First-principles data

When Al1 C2 Cr2 Zr1 [P6_3/mmc, hexagonal] (at the lattice parameters of TiCr2AlC2) is calculated with r2SCAN, the average nearest-neighbor distance ⟨dNN⟩ is 2.123 angstrom and the average distance from the Zr site to its 6 nearest neighbors is 2.281 angstrom.
We ran r2SCAN on C4 N4 Nb1 Ta6 W1 [Fmm2, orthorhombic] (-1% [010] uniaxial strain) and found that its density of states N(E) averaged over approximately EF ± 0.4 eV is 0.426 states/eV per atom, its E_strain is 1.844 meV atom⁻¹ and its stress along the uniaxial loading direction (positive for tension) is -5.446 GPa.
We ran HSE06 on Bi1 Cd1 Sb1 Zn2 [P-3m1, trigonal] (-0.5% biaxial strain parallel to (0001)) and found that its density of states N(E) averaged over approximately EF ± 0.2 eV is 0.230 states/eV per atom.
When Cu1 Ge1 P3 Si1 [Cm, monoclinic] (Cm configuration, 57% heteroatomic pairs) is calculated with HSE06, the density of states N(E) averaged over approximately EF ± 0.4 eV is 0.070 states/eV per atom.
When Mn1 Ni5 [P-62m, hexagonal] (-2.25% biaxial strain parallel to (0001)) is calculated with HSE12s (remark: doubtful), the E_strain is 11.74 meV atom⁻¹ and the average in-plane stress (tensile positive) is -6.493 GPa.
When Mg2MnIBr5 [Cm] (spins alternating (001) planes) is calculated with MS0 (remark: doubtful: it includes the strain energy of another functional's geometry), the energy difference ΔE with respect to the ferromagnetically initialised state is -3.44 meV per Mn atom.
We ran WC on Ba1 F1 Sc1 Te2 [P4/mmm, tetragonal] and found that its C44 is 27.43 GPa, its ν (Hill average) is 0.248, its aggregate compressional wave velocity VP is 4.305 km/s, its transverse elastic wave velocity in the polycrystal is 2.491 km/s and its θD from elastic constants is 272.4 K.
When Ag3 Co12 Pd1 [P-6m2, hexagonal] is calculated with MACE-MPA-0 (machine-learned potential), the arithmetic mean of the Voigt and Reuss shear moduli is 67.60 GPa, the E_VRH is 177.8 GPa, the C11 is 281.7 GPa, the C12 is 136.6 GPa, the C13 is 82.30 GPa and the C33 is 283.4 GPa.
When Ge8 S3 Se4 Te1 [P4/mmm, tetragonal] is calculated with r2SCAN, the enthalpy of formation is -0.09 eV atom⁻¹.
We ran B1WC on Sr3V2O8 [R-3m] (+3% biaxial strain in the (0001) plane) and found that its calculated electronic band gap is 5.16 eV. In the lab, unstrained Sr3V2O8 (R-3m) shows a band gap of 3.45 eV (powder, 295 K, UV-visible diffuse reflectance).
When Rb4NaH5 [R-3m] is calculated with HSE06, the calculated electronic band gap is 3.90 eV.
When Co1 Cr1 H6 [R-3, rhombohedral] is calculated with SOGGA11, the largest local spin magnetic moment μ_spin is 2.885 μB.
We ran PBEsol on ScB4Sb5 [I-4] and found that its hole effective mass (harmonic mean over directions) is 0.398 mₑ.
We ran vdW-DF3-opt2 on C1 Pb1 Si8 [R3m, rhombohedral] and found that its average volume per atom is 19.9 Å^3/atom.
We ran PBEsol on I1 K1 Ni2 O6 [R3, rhombohedral] (remark: not the ground state; doubtful: the run may have ended in a false, metastable or unconverged electronic or spin state) and found that its enthalpy of formation is -0.69 eV atom⁻¹.
When a nanosheet of Cd2 Se1 Te1 is calculated with sX-LDA, the calculated electronic band gap is 0.00 eV.
We ran PET-MAD-S 1.6 (machine-learned potential) on Cd2 O5 U1 [C2/c, monoclinic] and found that its average volume per atom is 14.6 Å^3/atom.
We ran PBEsol on Pt4Ag3Sn [I4/mmm] and found that its lowest Γ-point phonon frequency excluding acoustic modes (imaginary reported as negative) is 74.72 1/cm.
When Al1 Ga1 Li2 Te4 [Pc, monoclinic] is calculated with GAM, the hole effective mass (harmonic mean over directions) is 0.416 mₑ.
When Mn1 Se5 Ta1 [P2_1/m, monoclinic] is calculated with BEEF-vdW (remark: not the ground state), the density of states N(E) averaged over approximately EF ± 0.4 eV is 0.320 states/eV per atom, the spin polarization P close to the Fermi level is 47.73 % and the largest local spin magnetic moment μ_spin is 3.523 μB.
When TiTe3 [P21/m] is calculated with rev-vdW-DF2, the average volume per atom is 26.9 Å^3/atom.
When C10H10Br4N2Pt [C2/m] (+3% shear strain between [001] and [010]) is calculated with rVV10, the E_strain is 0.007 meV atom⁻¹ and the τ is 0.013 GPa.
We ran rVV10 on C4H9PO4Se [Pc] (at 2 GPa) and found that its average volume per atom is 10.0 Å^3/atom.
When Au3 Cu1 Re1 [C2/c, monoclinic] is calculated with HSE06, the net magnetic moment μ is 0.53 Bohr magnetons per atom.